DFT results

Ag5Cd3 (space group Cmmm) | r2SCAN+rVV10 | formation enthalpy: -0.1 eV per atom
Mg2PtCu3 (space group R-3m) | DFT-r2SCAN | formation enthalpy: -0.4 eV per atom
La3Te4 (space group I-43d) | DFT-r2SCAN | formation enthalpy: -1.9 eV per atom
Sc2Ni12P7 (space group P-6) | DFT-r2SCAN | formation enthalpy: -0.8 eV per atom
Hf2Ag (space group I4/mmm) | DFT-r2SCAN | formation enthalpy: -0.1 eV per atom
Ti3AlB4 (space group P-6m2) | DFT-PBEsol | formation enthalpy: -0.9 eV per atom
wilkmanite (Ni3Se4) | r2SCAN+rVV10 | formation enthalpy: -0.3 eV per atom
BiGeTe3 (space group R-3) | rev-vdW-DF2 | formation enthalpy: -0.1 eV per atom
Gd2Si2O7 (space group P21/c) | BEEF-vdW | formation enthalpy: -3.2 eV per atom
Sc17Ir6MoO36 (space group P1) | DFT-r2SCAN | formation enthalpy: -2.9 eV per atom
RhAs2 (space group P21/c) | r2SCAN+rVV10 | formation enthalpy: -0.6 eV per atom
In2S3 (space group P61) | DFT-HSE06 | formation enthalpy: -0.7 eV per atom [experiment: In2S3 (I41/amd): formation enthalpy -356 kJ/mol]
BiSbS3 (space group Pnma) | r2SCAN+rVV10 | formation enthalpy: -0.4 eV per atom
Mg32Si15Sb (space group Im-3m) | r2SCANh | formation enthalpy: -0.2 eV per atom
Sr2Mg12Pd7 (space group P-6) | r2SCAN+rVV10 | formation enthalpy: -0.5 eV per atom
U3Si5 (space group P-62m), no spin | DFT-r2SCAN | formation enthalpy: -0.2 eV per atom [experiment: U3Si5 (hexagonal, P6/mmm): formation enthalpy -346 kJ/mol (tabulated experimental value)]